## tantalum(III) chloride (C2/m)
DFT-r2SCAN results
ΔEf: -1.43 eV atom⁻¹
expt.: TaCl3 (phase not stated): formation enthalpy = -130.5 kcal/mol (298 K)

## B20 cobalt monosilicide
HSE06+D3 results
magnetic moment: 0.50 Bohr magnetons per atom

## β-sodium ferrite
revPBE+D3 results
calculated VBM–CBM gap: 1.64 eV

## KVO3 (Pbcm)
DFT-r2SCAN results
a: 5.189 Å
unit-cell edge length b: 10.683 Å
cell length c: 5.653 Å
expt.: a = 5.176, b = 10.794, c = 5.68 Å (diffraction, on the paper's own axes)

## K3Cr2P3S12 (P2_1/c)
revTPSS results
remark: it relaxed far from the starting structure
magnetic moment: 0.30 Bohr magnetons per atom

## Ba4B11O20F (Cmc21), on the r2SCAN structure
G0W0@PBE results
calculated min. direct gap: 7.78 eV

## NaCl-type sodium iodide
PBE0 results
average volume per atom: 34.1 Å3/atom
expt.: volume = 33.90 Å³/atom (diffraction)

## pyrite-type manganese diselenide (Pa-3)
revPBE+D3 results
remark: D3 may have made this false
site-resolved spin magnetic moment of Mn: 2.86 μB
expt.: ordered moment = 5 μB (cubic, for Mn, 4.2 K)

## HT-lithium cobalt dioxide
BLYP, Reuss's bound, as under hydrostatic pressure results
bulk modulus B0: 133 GPa
expt.: bulk modulus = 141 GPa (layered rhombohedral (O3), powder, 300 K, high-pressure synchrotron XRD)

## NaBrO3 (P213)
r2SCAN+rVV10 results
calculated min. direct gap: 5.13 eV

## ulexite (NaCaB5O6(OH)6·5H2O)
PBE, Reuss's bound, as under hydrostatic pressure results
bulk modulus B0: 29 GPa

## alpha′-NaV2O5
PBE+U results
remark: in its own antiferromagnetic order
magnetic moment: 0.00 Bohr magnetons per atom

## monoclinic GeP (C2/m), on the r2SCAN+rVV10 structure
r2SCAN0 results
calculated VBM–CBM gap: 1.83 eV
expt.: band gap = 0.9 eV

## zinc-blende mercury(II) selenide (F-43m)
r2SCAN+D3 results
ΔEf: -0.24 eV atom⁻¹
expt.: formation enthalpy = -59.5 kJ/mol, or -0.308 eV/atom (298 K)

## CaZn2 (Imma)
vdW-DF-cx results
bulk modulus B0: 51 GPa

## dicopper tin trisulfide (Cc)
r2SCANh results
a: 6.639 Å
unit-cell edge length b: 11.503 Å
cell length c: 6.658 Å
interaxial angle β: 109.56 °
expt.: a = 6.653, b = 11.537, c = 6.665 Å (single crystal, single-crystal X-ray diffraction, on the paper's own axes)

## karelianite (divanadium trioxide)
DFT-PBEsol results
stiffness matrix element C33: 433 GPa
stiffness matrix element C44: 166 GPa
stiffness matrix element C66: 102 GPa
expt.: C33 = 336 GPa (high-temperature metallic phase, 273 K), C44 = 80 GPa (high-temperature metallic phase, 273 K)

## Pb2MnO4 (P-42_1c)
HSE06+D3 results
site-resolved spin magnetic moment of Mn: 2.57 μB

## Ba3Tb2P4S16 (Pbcn)
r2SCAN0 results
ΔEf: -1.46 eV atom⁻¹

## Eu (Im-3m)
BEEF-vdW results
remark: in its own antiferromagnetic order
magnetic moment: 0.00 Bohr magnetons per atom

## (NH4)6Sb4(SO4)3F12 (P3)
DFT-r2SCAN results
remark: of the electrons alone, at long wavelengths
refr. index: 1.59
refractive index anisotropy (Δn): 0.00998

## indium trifluoride (R-3c)
SCAN results
calculated min. direct gap: 5.12 eV
expt.: band gap = 8.2 eV

## 1T-titanium(IV) telluride
DFT-r2SCAN results
a: 3.819 Å
cell length c: 7.022 Å
expt.: a = 3.777, c = 6.498 Å (CdI2 type, X-ray diffraction)

## tetragonal sodium tetrathioantimonate
revPBE+D3 results
ΔEf: -0.89 eV atom⁻¹